Within GW (G₀W₀@r2SCAN), the magnesium mercury selenide MgHg$_2$Se$_3$ [Imm2] (start: r²SCAN) is found to have a calculated band gap of 1.09 eV. Au$_2$S (gold(I) sulfide) [Pn$\bar{3}$m] was studied in r²SCAN, where its volume equals 24.5 Å³/atom. When Au2S (Pn-3m) is measured, the volume is 21.09 Å³/atom (diffraction). intermetallic LaMgGa [P$\bar{6}$2m] was studied in r2SCAN, intrinsic part, bands filled at 300 K, where its spin Hall conductivity in r2SCAN with the spin along its own flow equals 21 ħ/e S/cm and its spin Hall conductivity in r2SCAN equals -6 ħ/e S/cm. Within r2SCAN+rVV10, a (10$\bar{1}$)-oriented surface of Si$_2$TeSe [Pm] (remark: perhaps lowered by a distortion) is found to have a surface energy of 0.32 J/m2. tsumoite (bismuth monotelluride) was studied in G₀W₀@r2SCAN, where its lifetime of electrons at 2 eV by G0W0 equals 21.1 fs, its inelastic mean free path of electrons at 2 eV by G0W0 equals 11.4 nm, its inelastic mean free path of electrons at 5 eV by G0W0 equals 2.1 nm, its lifetime of holes at 2 eV by G0W0 equals 27.6 fs and its inelastic mean free path of holes at 2 eV by G0W0 equals 15.2 nm. Within r2SCAN, from the Fermi surface, Au3Al [Pmmn] is found to have a mean plasma frequency of 7.53 eV. Within r2SCAN+rVV10, defect chalcopyrite zinc indium selenide is found to have a static dielectric constant of 10.2. A (111)-oriented surface of NbCl$_4$ (niobium tetrachloride) [C2/m] was studied in r2SCAN+rVV10, where its surface energy equals 0.23 J/m2. Within r²SCAN, a (110)-oriented surface of intermetallic BaPd$_2$Sn [Pnma] is found to have a work function of 3.24 eV. Within r²SCAN, a (012)-oriented surface of intermetallic TaAl$_2$ [Pnma] is found to have a work function of 4.30 eV. Within r2SCAN+U, Al2VO5 [Cmcm] is found to have a calculated Kane energy of the transition across the least direct gap of 0.00 eV, a calculated height of the onset of absorption above the band gap of 0.77 eV, a birefringence at 589 nm of 0.151 and a refractive index at 589 nm of 2.15. the strontium copper oxide SrCu$_2$O$_2$ [I4$_1$/amd] (compare: mixture) was studied in LDA against the same mixture relaxed again, where its energy in LDA above the mixture of its competing phases equals 29 meV per atom. the calcium indium phosphide CaIn$_2$P$_2$ [P6$_3$/mmc] was studied in r2SCAN+rVV10, where its formation energy equals -0.77 eV/atom. the magnesium mercury oxide MgHgO$_2$ [R$\bar{3}$m] was studied in r²SCAN, where its shear modulus equals 29 GPa and its Young's modulus equals 81 GPa. Within r²SCAN, the strontium iridium oxide Sr$_4$Ir$_2$O$_9$ [P$\bar{3}$m1] (remark: the magnetic order is undecided) is found to have a largest atomic moment of 0.81 μB, a magnetisation of 0.22 T, a size of the spin polarisation at Fermi level of 100 % and a lead of parallel spins over the best other order of 2 meV per magnetic atom. the yttrium copper oxide Y$_6$Cu$_{11}$O$_{24}$ [P$\bar{1}$] was studied in r2SCAN+U, where its formation energy equals -1.89 eV/atom. the yttrium bismuth chromium oxide YBiCr$_2$O$_8$ [F222] was studied in r2SCAN+U, where its largest atomic moment equals 0.83 μB, its magnetisation equals 0.14 T and its lead of parallel spins over the best other order equals 7 meV per magnetic atom. Within anisotropic Eliashberg theory in r2SCAN, the niobium silicide NbSi [Cmcm] is found to have a superconducting temperature by anisotropic Eliashberg theory in r2SCAN of 6.9 K. Within PBEsol, Ti3Ge [P63/mmc] is found to have a formation energy of -0.46 eV/atom. Within HSE06, Mg$_3$TeO$_6$ (magnesium orthotellurate) [R$\bar{3}$] is found to have a calculated band gap of 5.16 eV. BaGe$_2$O$_5$ (barium digermanate) [Cmce] was studied in r²SCAN, where its bulk modulus equals 113 GPa. the strontium titanium nitride Sr$_4$TiN$_4$ [P$\bar{1}$] was studied in Boltzmann equation in r2SCAN+rVV10, where its share of the lattice thermal conductivity that is tunnelling between modes at 300 K by the Boltzmann equation in r2SCAN equals 12.28 %, its ratio of the best direction's lattice thermal conductivity to the worst's at 300 K by the Boltzmann equation in r2SCAN equals 1.23, its lattice thermal conductivity in its worst direction at 300 K by the Boltzmann equation in r2SCAN equals 2.60 W/(m K), its mean width of the phonons, as a share of their frequency, at 300 K by the Boltzmann equation in r2SCAN equals 2.73 % and its mean lattice thermal conductivity at 300 K by the Boltzmann equation in r2SCAN equals 2.87 W/(m K). The (0001) surface of Mn5Co6Ga [P-3m1] was studied in r²SCAN, where its surface energy equals 2.38 J/m2. Within r2SCAN+rVV10, for the best-conducting or the mean polarisation, intermetallic Hf$_2$NbIn [Cmcm] (remark: above a zero of ε1 at 1.41 eV that is too damped to count) is found to have an energy of the lowest plasmon for the best-conducting or the mean polarisation of 17.12 eV. the gadolinium tin telluride GdSnTe [P4/nmm] was studied in r2SCAN+rVV10, where its density equals 7.88 g/cm³, its energy above competing phases equals 9 meV/atom, its cohesive energy equals 4.55 eV/atom and its states at Fermi level equals 0.47 per eV per atom. Within r²SCAN, intermetallic Pd$_4$Cu [I4/mmm] is found to have a root-mean-square Fermi velocity of 3.88 10⁵ m/s, a plasma frequency along a of 6.14 eV, a plasma frequency along b of 6.14 eV and a plasma frequency along c of 5.54 eV. dolomite-type barium titanium borate was studied in r²SCAN, where its shear modulus equals 47 GPa and its Young's modulus equals 124 GPa. Within HSE06, the yttrium silver telluride Y$_2$AgTe [R$\bar{3}$m] is found to have a calculated band gap of 0.00 eV. Within r²SCAN, NbTcBe4 [P63mc] (spin-orbit: if heavy) is found to have a resistivity at 300 K of a square wire 8 nm wide in r2SCAN, with any correction for spin-orbit coupling of 84.7 μΩ cm. A (112)-oriented surface of vanadium tungsten boride VW$_2$B$_4$ [Immm] was studied in r²SCAN, where its surface energy equals 2.29 J/m2. Within Boltzmann equation in r2SCAN, NiSi$_3$P$_4$ [I$\bar{4}$2m] is found to have a share of the lattice thermal conductivity that is tunnelling between modes at 300 K by the Boltzmann equation in r2SCAN of 0.27 %, a ratio of the best direction's lattice thermal conductivity to the worst's at 300 K by the Boltzmann equation in r2SCAN of 1.16, a lattice thermal conductivity in its worst direction at 300 K by the Boltzmann equation in r2SCAN of 41.94 W/(m K), a mean width of the phonons, as a share of their frequency, at 300 K by the Boltzmann equation in r2SCAN of 0.40 % and a mean lattice thermal conductivity in r2SCAN at 300 K of 46.4 W/(m K). When it is measured, the thermal conductivity is 10 W/(m K) (polycrystal, 300 K, PPMS thermal transport option). the palladium boride Pd$_2$B [Pnnm] was studied in r²SCAN, where its volume equals 12.7 Å³/atom. When Pd2B (Pnnm) is measured, the volume is 12.47 Å³/atom (diffraction).